Calculated properties

| Formula | Symmetry | System | experiment | Theory | Remark | Atomic volume [Å³/atom] |
|---|---|---|---|---|---|---|
| Na<sub>2</sub>PtH<sub>4</sub> (sodium platinum hydride) | I4/mmm | +3% biaxial strain in the (100) plane | unstrained Na2PtH4 (I4/mmm): volume = 13.49 Å³/atom (diffraction) | DFT (PBEsol) | - | 13.4 |
| NiCo2Se4 | Fd-3m | -2% biaxial strain in the (001) plane | - | PET-OMat-S (machine-learned potential) | - | 16.9 |
| Mn<sub>3</sub>Co<sub>3</sub>Sn<sub>2</sub> intermetallic | Amm2 | - | - | DFT (r2SCAN) | doubtful | 15.0 |
| Pt<sub>3</sub>Ge<sub>2</sub> (platinum germanide) | Cmcm | +2.4% uniaxial strain along [010] | unstrained Pt3Ge2 (Pnma): volume = 15.83 Å³/atom (diffraction) | SevenNet-0 (machine-learned potential) | - | 16.7 |